Formula  Space group  Method  Compression modulus [GPa]  experiment
C15 ZrMo2  Fd-3m  DFT-PBEsol  203  bulk modulus = 200.4 GPa (C15 Laves, polycrystal, sample with 5% Mo, corrected for porosity, ultrasonic pulse-echo)
NaMgAs  P4/nmm  DFT-PBEsol  35  -
platinum  -  LAK  209  bulk modulus = 278.3 GPa (298 K, isothermal)
TiO  Pm-3m  PET-OMat-S (machine-learned potential)  213  -
Ga3PAs2  P3m1, #156  DFT-PBE  65  -
MoPb2  P6222, #180  DFT-PBE  88  -
YIn2N3  Immm, #71  PET-OMAD-S (machine-learned potential)  162  -
α-tin  Fd-3m, #227  DFT-PBE  36  bulk modulus = 43 GPa (diamond cubic (alpha))
Fe8CoNi3  P-3m1  SevenNet-0 (machine-learned potential)  260  -
PtAu  P-6m2, #187  EAM (force field)  210  -
stannite Cu2ZnGeTe4  -  DFT-PBEsol  56  -
KBa4Bi3O  I4/mcm, #140  r²SCAN+D3(BJ)-ATM  27  -